Simulation summary

ScGaAl<sub>2</sub>O<sub>6</sub> (R3)
functional: DFT (PBEsol)
ρ: 4.584 g/cm³
average nearest-neighbor distance: 1.901 angstrom
length of lattice vector a: 4.958 angstrom
c: 13.51 angstrom
mean distance d<sub>avg</sub> of the 6 nearest atoms from the Sc site: 2.109 angstrom

HfSnO<sub>4</sub> (P2<sub>1</sub>2<sub>1</sub>2)
functional: DFT (r2SCAN)
ρ: 8.321 g/cm³
average nearest-neighbor distance: 2.030 angstrom
length of lattice vector a: 4.845 angstrom
b-axis length: 5.199 angstrom
c: 5.724 angstrom
mean distance d<sub>avg</sub> of the 7 nearest atoms from the Sn site: 2.251 angstrom

Ir<sub>2</sub>Ag<sub>3</sub>Cu<sub>11</sub> (P3m1)
functional: DFT-LDA
ρ: 11.66 g/cm³
average nearest-neighbor distance: 2.526 angstrom
length of lattice vector a: 2.628 angstrom
c: 33.49 angstrom
mean distance d<sub>avg</sub> of the 12 nearest atoms from the Ir site: 2.680 angstrom

CaF2-type PtAl<sub>2</sub>
functional: DFT (PBEsol)
ρ: 8.082 g/cm³
average nearest-neighbor distance: 2.552 angstrom
length of lattice vector a: 5.893 angstrom
mean distance d<sub>avg</sub> of the 4 nearest atoms from the Al site: 2.552 angstrom
experiment: density 7.963 g/cm³ (X-ray), a = 5.92 Å (cF12)

RhCo (R-3m)
functional: DFT (PBEsol)
ρ: 11.07 g/cm³
average nearest-neighbor distance: 2.555 angstrom
length of lattice vector a: 2.605 angstrom
c: 12.39 angstrom
mean distance d<sub>avg</sub> of the 12 nearest atoms from the Rh site: 2.580 angstrom

AlCu (Pmmn)
functional: DFT (PBEsol)
ρ: 5.683 g/cm³
average nearest-neighbor distance: 2.490 angstrom
length of lattice vector a: 2.844 angstrom
b-axis length: 3.646 angstrom
c: 5.102 angstrom
mean distance d<sub>avg</sub> of the 12 nearest atoms from the Al site: 2.673 angstrom
experiment: AlCu (body-centered orthorhombic): density 5.13 g/cm³

hexagonal Na3Sb (P63/mmc)
functional: DFT (PBEsol)
ρ: 2.746 g/cm³
average nearest-neighbor distance: 3.104 angstrom
length of lattice vector a: 5.311 angstrom
c: 9.445 angstrom
mean distance d<sub>avg</sub> of the 11 nearest atoms from the Sb site: 3.289 angstrom
experiment: density 2.68 g/cm³ (hexagonal, calculated from X-ray cell), a = 5.355, c = 9.496 Å (Na3As type)

CsK4 (C2/m)
functional: DFT-LDA
ρ: 1.374 g/cm³
average nearest-neighbor distance: 4.345 angstrom
length of lattice vector a: 21.33 angstrom
b-axis length: 7.357 angstrom
c: 4.492 angstrom
conventional unit cell angle β: 97.28 degrees

Mg4TlSb (R-3m)
functional: DFT (PBEsol)
ρ: 4.543 g/cm³
average nearest-neighbor distance: 2.847 angstrom
length of lattice vector a: 4.771 angstrom
c: 23.55 angstrom
mean distance d<sub>avg</sub> of the 8 nearest atoms from the Tl site: 2.852 angstrom

ZrMo<sub>2</sub>Nb<sub>2</sub>N<sub>5</sub> (Imm2)
functional: DFT (PBE)
ρ: 8.230 g/cm³
average nearest-neighbor distance: 2.164 angstrom
length of lattice vector a: 3.059 angstrom
b-axis length: 4.367 angstrom
c: 16.28 angstrom
mean distance d<sub>avg</sub> of the 6 nearest atoms from the Mo site: 2.225 angstrom

Mg<sub>4</sub>CuSe<sub>5</sub> (I4/mmm)
functional: DFT (PBEsol)
ρ: 4.747 g/cm³
average nearest-neighbor distance: 2.637 angstrom
length of lattice vector a: 3.803 angstrom
c: 26.88 angstrom
mean distance d<sub>avg</sub> of the 6 nearest atoms from the Se site: 2.689 angstrom

NbOsCo3Cu3 (P-4m2)
functional: DFT (PBEsol)
ρ: 11.25 g/cm³
average nearest-neighbor distance: 2.553 angstrom
length of lattice vector a: 3.625 angstrom
c: 7.305 angstrom
mean distance d<sub>avg</sub> of the 12 nearest atoms from the Os site: 2.556 angstrom

Zr<sub>2</sub>CS<sub>2</sub> (I4/mmm)
functional: r2SCAN+D3(BJ)
ρ: 4.145 g/cm³
average nearest-neighbor distance: 2.397 angstrom
length of lattice vector a: 4.393 angstrom
mean distance d<sub>avg</sub> of the 2 nearest atoms from the Zr site: 2.196 angstrom

ordered Al<sub>0.5</sub>Ga<sub>1.5</sub>O<sub>3</sub> (Cm)
functional: DFT (PBEsol)
ρ: 5.333 g/cm³
average nearest-neighbor distance: 1.836 angstrom
length of lattice vector a: 12.20 angstrom
b-axis length: 3.025 angstrom
c: 5.767 angstrom
conventional unit cell angle β: 103.6 degrees

GaB<sub>3</sub>N<sub>2</sub>As<sub>2</sub> (Pmm2)
functional: rVV10
ρ: 3.954 g/cm³
average nearest-neighbor distance: 1.644 angstrom
length of lattice vector a: 3.177 angstrom
b-axis length: 6.696 angstrom
c: 5.528 angstrom
mean distance d<sub>avg</sub> of the 2 nearest atoms from the Ga site: 1.820 angstrom

LiAlBr4 (Cmmm, #65)
functional: PBE+D3(BJ)
ρ: 3.989 g/cm³
average nearest-neighbor distance: 2.507 angstrom
length of lattice vector a: 8.381 angstrom
b-axis length: 9.359 angstrom
c: 3.753 angstrom
mean distance d<sub>avg</sub> of the 4 nearest atoms from the Li site: 2.551 angstrom

B2 CoAl (Pm-3m)
functional: DFT (PBEsol)
ρ: 6.294 g/cm³
average nearest-neighbor distance: 2.451 angstrom
length of lattice vector a: 2.830 angstrom
mean distance d<sub>avg</sub> of the 8 nearest atoms from the Co site: 2.451 angstrom
experiment: density 6.04 g/cm³, a = 2.86 Å

Sc2Al2C2Ge (R3m)
functional: DFT (PBEsol)
ρ: 3.515 g/cm³
average nearest-neighbor distance: 2.184 angstrom
length of lattice vector a: 3.511 angstrom
c: 31.94 angstrom
average distance from the Ge site to the atoms in its nearest-neighbour shell: 2.460 angstrom

Ge-II
functional: DFT (PBE)
ρ: 6.256 g/cm³
average nearest-neighbor distance: 2.693 angstrom
length of lattice vector a: 5.192 angstrom
c: 2.861 angstrom
mean distance d<sub>avg</sub> of the 6 nearest atoms from the Ge site: 2.749 angstrom
experiment: Ge (α, Fd-3m): density 5.32 g/cm³

TaNbRe2 (C2/m)
functional: DFT (PBEsol)
ρ: 16.91 g/cm³
average nearest-neighbor distance: 2.728 angstrom
length of lattice vector a: 5.504 angstrom
b-axis length: 8.894 angstrom
c: 2.760 angstrom
conventional unit cell angle β: 110.0 degrees

BiSeCl (Pnma)
functional: PBE+D3(BJ)
ρ: 6.538 g/cm³
average nearest-neighbor distance: 2.839 angstrom
length of lattice vector a: 7.036 angstrom
b-axis length: 4.003 angstrom
c: 11.66 angstrom
mean distance d<sub>avg</sub> of the 3 nearest atoms from the Se site: 2.814 angstrom

LaTaP<sub>2</sub>Cl<sub>2</sub> (R-3m)
functional: DFT (PBE)
ρ: 5.389 g/cm³
average nearest-neighbor distance: 2.608 angstrom
length of lattice vector a: 4.731 angstrom
c: 21.59 angstrom
mean distance d<sub>avg</sub> of the 8 nearest atoms from the La site: 3.057 angstrom

C15 NaPt2 (Fd-3m)
functional: DFT (PBE)
ρ: 12.61 g/cm³
average nearest-neighbor distance: 2.834 angstrom
length of lattice vector a: 7.579 angstrom
mean distance d<sub>avg</sub> of the 16 nearest atoms from the Na site: 3.177 angstrom
experiment: a = 7.48 Å (C15 Cu2Mg type)

W3HfO8 (P2/m)
functional: DFT (PBE)
ρ: 10.10 g/cm³
average nearest-neighbor distance: 1.998 angstrom
length of lattice vector a: 4.970 angstrom
b-axis length: 2.864 angstrom
c: 9.910 angstrom
conventional unit cell angle β: 90.86 degrees

ZrPtAs<sub>2</sub>Br<sub>2</sub> (Pm)
functional: rVV10
ρ: 6.884 g/cm³
average nearest-neighbor distance: 2.655 angstrom
length of lattice vector a: 5.367 angstrom
b-axis length: 3.665 angstrom
c: 7.554 angstrom
conventional unit cell angle β: 104.7 degrees

MoC (P6<sub>3</sub>mc)
functional: DFT (PBE)
ρ: 7.589 g/cm³
average nearest-neighbor distance: 2.049 angstrom
length of lattice vector a: 3.544 angstrom
c: 17.38 angstrom
mean distance d<sub>avg</sub> of the 4 nearest atoms from the Mo site: 2.072 angstrom
experiment: MoC (phase not stated): density 8.78 g/cm³ (293 K, theoretical, from lattice parameters)

MgCd (Pm-3m)
functional: DFT (PBEsol)
ρ: 5.513 g/cm³
average nearest-neighbor distance: 2.991 angstrom
length of lattice vector a: 3.453 angstrom
mean distance d<sub>avg</sub> of the 8 nearest atoms from the Cd site: 2.991 angstrom

Ta<sub>2</sub>As<sub>3</sub> (C2/m)
functional: DFT (PBEsol)
ρ: 10.53 g/cm³
average nearest-neighbor distance: 2.567 angstrom
length of lattice vector a: 13.65 angstrom
b-axis length: 3.311 angstrom
c: 9.929 angstrom
conventional unit cell angle β: 124.4 degrees

MgCdGa<sub>4</sub>O<sub>8</sub> (F-43m), uniaxial [110] strain of -2%
functional: DFT (PBEsol)
ρ: 5.900 g/cm³
average nearest-neighbor distance: 2.000 angstrom
minimum first-shell coordination distance d<sub>min</sub> of Cd: 2.099 angstrom
maximum first-shell bond length around cadmium: 2.099 angstrom
average transverse strain: 0.651 %

P<sub>5</sub>Cl<sub>2</sub> (R-3m)
functional: PBE+D3(BJ)
ρ: 2.977 g/cm³
average nearest-neighbor distance: 2.431 angstrom
length of lattice vector a: 3.312 angstrom
c: 39.78 angstrom
mean distance d<sub>avg</sub> of the 3 nearest atoms from the Cl site: 2.667 angstrom

PbSi<sub>5</sub>Ge<sub>6</sub> (P3m1)
functional: DFT (PBEsol)
ρ: 4.750 g/cm³
average nearest-neighbor distance: 2.426 angstrom
length of lattice vector a: 3.992 angstrom
c: 19.84 angstrom
mean distance d<sub>avg</sub> of the 4 nearest atoms from the Pb site: 2.643 angstrom

GaB7N7P (Imm2)
functional: PBE+D3(BJ)
ρ: 2.722 g/cm³
average nearest-neighbor distance: 1.521 angstrom
length of lattice vector a: 2.632 angstrom
b-axis length: 26.34 angstrom
c: 4.830 angstrom
average distance from the Ga site to the atoms in its nearest-neighbour shell: 1.610 angstrom